1. VGeO4 [I-4, no. 82], -2% strain applied along the [001] axis: HISS calculated VBM–CBM gap 3.99 eV
2. Ga5AlN2As4 [P3m1]: HSE (remark: doubtful: it includes the strain energy of another functional's geometry) E_f -0.22 eV atom⁻¹
3. delafossite PdCoO2 [R-3m], +1.6% biaxial strain in the (10-10) plane: HSE calculated VBM–CBM gap 0.00 eV; vs observed: unstrained PdCoO2 (R-3m): band gap = 0 eV (a metal, no gap)
4. AuIn2 [Fm-3m], +1% biaxial strain in the (110) plane, other dimensions held: r²SCAN average nearest-neighbor distance ⟨d_NN⟩ 2.862 Å, minimum first-shell coordination distance d_min of In 2.862 Å, longest center-to-vertex distance in the In coordination polyhedron 2.870 Å
5. InGa4N4Sb [R3m]: DFT-LDA calculated VBM–CBM gap 0.00 eV
6. Cs2HgSe [Fm-3m, no. 225]: vdW-DF E_f -1.11 eV atom⁻¹
7. Cd2MnI5Cl [Cm, no. 8], +1.5% strain applied along the [100] axis: r2SCAN+rVV10 maximum atom-resolved spin moment 4.530 μB, ΔE vs. the undeformed cell 0.928 meV per atom, σ_uniaxial (tensile > 0) 0.578 GPa
8. RuAu5 [Cmmm]: GGA-PBEsol lowest zone-centre optic mode frequency (negative when imaginary) 81.17 cm-1
9. Sn4SSeTe2 [Pmm2], on the lattice of Pb4SSeTe2: HSE calculated VBM–CBM gap 0.23 eV
10. CrCu4In [F-43m, no. 216]: GGA-PBEsol DOS within ~0.2 eV of E_F 0.453 states/eV per atom, spin polarization near the Fermi level 15.37 %, Voigt–Reuss–Hill shear modulus 53.00 GPa, aggregate Young's modulus Y (VRH) 140.4 GPa, C11 186.8 GPa, C12 106.2 GPa
11. CaRh2GeP [I4mm, no. 107], lattice fixed to that of BaRh2GeP: r2SCAN+rVV10 DOS within ~0.2 eV of E_F 0.329 states/eV per atom
12. CsSrIrH6 [F-43m]: r²SCAN E_f -0.53 eV atom⁻¹
13. CaAg4P2 [Cmmm, no. 65], ε_biax = -1.6% in the (001) plane: r²SCAN cell volume per atom 18.1 A^3/atom
14. SrH2CaO2BrCl [Cm, no. 8], lattice fixed to that of SrH2PbO2BrCl: r²SCAN average nearest-neighbor distance ⟨d_NN⟩ 1.798 Å, average nearest-neighbor distance at the 3-coordinate Ca site 2.304 Å
15. WS2 [P6_3/mmc, no. 194], lattice fixed to that of WSe2: HSE calculated smallest direct gap 1.747 eV; vs observed: unstrained WS2 (P63/mmc): smallest direct gap = 2.0 eV (300 K, A exciton transition energy, exciton binding not added)
16. NbV3CN3 [P3m1, no. 156]: r2SCAN+D3(BJ)-ATM E_f -1.04 eV atom⁻¹
17. PtMn3B2 [Fmm2, no. 42]: r²SCAN crystallographic density D_x 9.728 g cm⁻³, average nearest-neighbor distance ⟨d_NN⟩ 2.256 Å, lattice parameter along the a axis 4.569 Å, b-axis lattice constant 7.445 Å, cell parameter along the c axis 7.657 Å, average nearest-neighbor distance at the 15-coordinate Pt site 2.657 Å
18. Cs3SO4H [P-43m]: mBEEF E_f -1.71 eV atom⁻¹
19. Mg2AgGaTe4 [I-42m]: HISS average electron effective mass 0.17 m0
20. CaNi4O8 [R-3m]: DFT-LDA DOS within ~0.4 eV of E_F 0.614 states/eV per atom, spin polarization near the Fermi level 29.99 %, maximum atom-resolved spin moment 1.173 μB
21. ScCo2NiC [P4/mmm, no. 123]: r²SCAN DOS within ~0.4 eV of E_F 0.632 states/eV per atom
22. InAuNiSn [P3m1, no. 156]: HSE C13 76.56 GPa, C33 183.9 GPa, C44 46.45 GPa, VRH Poisson's ratio 0.355, polycrystalline longitudinal sound velocity 3.735 km/s, polycrystalline transverse sound velocity 1.770 km/s
23. Cd2Be4S3Se3 [P3m1, no. 156]: HSE calculated smallest direct gap 3.118 eV, direction-averaged hole mass m_h (harmonic mean) 0.612 m0, Voigt–Reuss–Hill shear modulus 36.27 GPa, aggregate Young's modulus Y (VRH) 93.04 GPa, C11 113.5 GPa, C12 44.03 GPa
24. La2Co5PtAl4 [Cmmm]: r²SCAN (remark: doubtful) Debye temperature from elastic constants 305.2 K
25. NiSbO2 [C222_1, no. 20]: GGA-PBEsol net spin moment 0.26 μB/atom
26. Ta2WCO2 [Amm2]: OFR2 (remark: doubtful: it includes the strain energy of another functional's geometry) E_f -0.98 eV atom⁻¹
27. LaPdIn2Si [Imm2]: HSE E_f -0.68 eV atom⁻¹
28. GaAlPBi [Pmm2, no. 25]: PET-MAD-S 1.6 (machine-learned potential) Voigt–Reuss–Hill shear modulus 31.23 GPa, aggregate Young's modulus Y (VRH) 79.29 GPa, VRH Poisson's ratio 0.269, polycrystalline longitudinal sound velocity 4.270 km/s, polycrystalline transverse sound velocity 2.400 km/s, Debye temperature from elastic constants 269.1 K
29. Ag2ZnGeSe3S [Cm, no. 8]: HSE calculated VBM–CBM gap 0.97 eV
30. CaHgNi4 [F-43m]: GGA-PBEsol lowest zone-centre optic mode frequency (negative when imaginary) 101.2 cm-1
31. Mg2CdZnO4 [P-42m, no. 111]: r²SCAN (remark: without LO-TO splitting) highest optical phonon frequency at Γ 535 cm-1
32. La4Sn3Ge [Cm]: GGA-PBEsol calculated VBM–CBM gap 0.00 eV